First-principles data

## NbMo<sub>2</sub>Ge<sub>2</sub> (P4/mbm, #127)
r2SCAN meta-GGA results
bulk modulus B: 205 GPa

## BaCeN<sub>2</sub> (R-3m, #166)
r2SCAN meta-GGA results
bulk modulus B: 115 GPa

## KFePtO<sub>4</sub> (Pmc2<sub>1</sub>, #26)
r2SCAN+U results
bulk modulus B: 145 GPa

## U<sub>8</sub>NbMo<sub>2</sub>Tc (Pmmm, #47)
r2SCAN+rVV10 results
bulk modulus B: 191 GPa

## BeGeP<sub>2</sub> (I-42d, #122)
r2SCAN+rVV10 results
bulk modulus B: 93 GPa

## Ag<sub>2</sub>Sn<sub>2</sub>Ge<sub>3</sub>P<sub>6</sub> (I-42m, #121)
r2SCAN meta-GGA results
bulk modulus B: 54 GPa

## La<sub>2</sub>Y (I4/mmm, #139)
DFT (PBEsol) results
bulk modulus B: 31 GPa

## Hf<sub>2</sub>Ta<sub>6</sub>MoSn<sub>3</sub> (Cccm, #66)
r2SCAN meta-GGA results
bulk modulus B: 173 GPa

## Na<sub>2</sub>CaTi<sub>3</sub>W<sub>3</sub>FeCo<sub>5</sub>As<sub>9</sub> (Cm, #8)
r2SCAN meta-GGA results
bulk modulus B: 102 GPa

## RbSnBi (Pnma, #62)
r2SCAN meta-GGA results
bulk modulus B: 10 GPa

## Ag2ZrV5Te8 (P-1)
r2SCAN meta-GGA results
bulk modulus B: 45 GPa

## K<sub>2</sub>Mn<sub>2</sub>VO<sub>4</sub>(AsO<sub>4</sub>) (R3, #146)
r2SCAN+U results
bulk modulus B: 60 GPa

## Ga2AlN3 (Cmc21)
r2SCAN meta-GGA results
bulk modulus B: 202 GPa

## AlHf<sub>7</sub>N<sub>8</sub> (P3m1, #156)
r2SCAN meta-GGA results
bulk modulus B: 262 GPa

## IrPSe (P2<sub>1</sub>3, #198)
r2SCAN+rVV10 results
bulk modulus B: 193 GPa

## CaZn (Pm-3m, #221)
DFT (PBEsol) results
bulk modulus B: 37 GPa

## Mg<sub>2</sub>HfAlB<sub>8</sub> (P6/mmm, #191)
r2SCAN meta-GGA results
bulk modulus B: 182 GPa

## Hf2Ni2AlAs (I-42d)
r2SCAN meta-GGA results
bulk modulus B: 146 GPa

## BaMg3AgIn (P-6m2)
r2SCAN meta-GGA results
bulk modulus B: 38 GPa

## ScTi<sub>3</sub>Mo<sub>3</sub> (R-3, #148)
r2SCAN meta-GGA results
bulk modulus B: 148 GPa

## NaAlSn<sub>5</sub> (P2<sub>1</sub>, #4)
r2SCAN+rVV10 results
bulk modulus B: 42 GPa

## Mn<sub>5</sub>Fe<sub>2</sub> (C2/c, #15)
r2SCAN meta-GGA results
bulk modulus B: 92 GPa

## Dy6WO12 (R-3)
r2SCAN meta-GGA results
bulk modulus B: 161 GPa

## CuScS2 (P63mc)
r2SCAN meta-GGA results
bulk modulus B: 91 GPa

## Fe<sub>5</sub>Ge<sub>6</sub>Te<sub>6</sub> (P-3m1, #164)
r2SCAN meta-GGA results
bulk modulus B: 32 GPa

## Y<sub>4</sub>BiTiTe<sub>4</sub> (I4/m, #87)
r2SCAN meta-GGA results
bulk modulus B: 59 GPa

## Ru2B3 (P63/mmc)
r2SCAN meta-GGA results
bulk modulus B: 316 GPa

## Lu2NiP2 (P63/mmc)
r2SCAN meta-GGA results
bulk modulus B: 120 GPa

## Tl<sub>2</sub>Sb<sub>2</sub>O(AsO<sub>4</sub>)<sub>2</sub> (P2<sub>1</sub>/c, #14)
r2SCAN meta-GGA results
bulk modulus B: 15 GPa

## Ga<sub>2</sub>Al<sub>2</sub>SnO<sub>8</sub> (C2/m, #12)
r2SCAN meta-GGA results
bulk modulus B: 168 GPa

## wurtzite indium(III) phosphide (P6<sub>3</sub>mc, #186)
r2SCAN+rVV10 results
bulk modulus B: 70 GPa
observed: InP (F-43m): bulk modulus 71 GPa (from measured elastic constants)

## wollastonite-2M (calcium metasilicate)
r2SCAN meta-GGA results
bulk modulus B: 103 GPa
observed: CaSiO3 (cubic perovskite, Pm-3m): bulk modulus 232 GPa (extrapolated to zero pressure, with K' = 4.8, multiple-anvil P-V-T)